Computed values

| Crystal | Symmetry | System | lab value | Method | Remark | Highest Γ-point phonon frequency [cm⁻¹] |
|---|---|---|---|---|---|---|
| GaAlBP3 | P3m1 | - | - | PET-MAD-S 1.6 (machine-learned potential) | without LO-TO splitting | 707 |
| LaFeS3 | Pm-3m | - | - | SevenNet-0 (machine-learned potential) | without LO-TO splitting | 324 |
| FeSi-type RuSi | P213 | - | - | PET-OMat-S (machine-learned potential) | without LO-TO splitting | 430 |
| ordered Si0.5Ge0.3Sn0.2 | R3m | - | - | MACE-MPA-0 (machine-learned potential) | without LO-TO splitting | 389 |
| CdZnTe2 | R3m | -2.4% biaxial strain in the (0001) plane | - | bond-order (force field) | without LO-TO splitting | 234 |
| ordered Ge0.25Si0.75O2 | Cmmm | ε_biax = +1.6% in the (001) plane | - | GGA-PBEsol | without LO-TO splitting | 870 |
| ordered Ba0.5Sr0.5F2 | P4/nmm | - | - | GGA-PBEsol | without LO-TO splitting | 353 |
| HfGe2SiO8 | P3 | - | - | SevenNet-l3i5 (machine-learned potential) | without LO-TO splitting | 1093 |
| Ba2ZnTeO6 | Fm-3m | +2% biaxial strain in the (001) plane | - | PET-OMAD-S (machine-learned potential) | without LO-TO splitting | 655 |
| SbScSe2Te | - | nanosheet | - | PET-OMat-S+D3(BJ) (machine-learned potential) | without LO-TO splitting | 267 |
| Y2Sc2AlN5 | I4/mmm | - | - | PET-OMAD-S (machine-learned potential) | without LO-TO splitting | 796 |
| Ni4InGaAl2 | Pmmm | - | - | PET-OMat-S (machine-learned potential) | without LO-TO splitting | 339 |
| BiSb | R3m | - | - | PET-OMat-S (machine-learned potential) | without LO-TO splitting | 145 |
| hexagonal diamond silicon | - | uniaxial strain ∥ [1-100]: -0.5% | unstrained Si (4-layer polytype, P63/mmc): highest zone-centre phonon = 516 cm⁻¹ (powder, Raman at room temperature) | PET-OMat-S (machine-learned potential) | without LO-TO splitting | 508 |
| YScN2 | C2/m | - | - | PET-OMAD-S (machine-learned potential) | without LO-TO splitting | 619 |
| NaBaCeAsO6 | F-43m | - | - | GGA-PBEsol | without LO-TO splitting | 757 |
| Ga4TeSe2S | R3m | - | - | PET-MAD-S 1.6+D3(BJ) (machine-learned potential) | without LO-TO splitting | 320 |
| 1T-tin diselenide | - | +3.6% [1-100]/[0001] shear strain | - | rev-vdW-DF2 | without LO-TO splitting | 236 |
| B2 RuTa | Pm-3m | - | - | PET-OMAD-S (machine-learned potential) | without LO-TO splitting | 166 |
| Na2Au2TeSe | P4mm | at 1.5 GPa | - | GGA-PBEsol | without LO-TO splitting | 186 |
| Ba2TiNbO6 | P4/mmm | at 5 GPa | - | GGA-PBEsol | without LO-TO splitting | 634 |
| CsAu | Pm-3m | on the lattice of RbAu | - | LAK | without LO-TO splitting | 73 |
| Li2SrMgAsPO8 | P3 | - | - | MACE-MPA-0 (machine-learned potential) | without LO-TO splitting | 1013 |
| ordered Si0.5Sn0.5 | P63mc | - | - | GGA-PBE | without LO-TO splitting | 335 |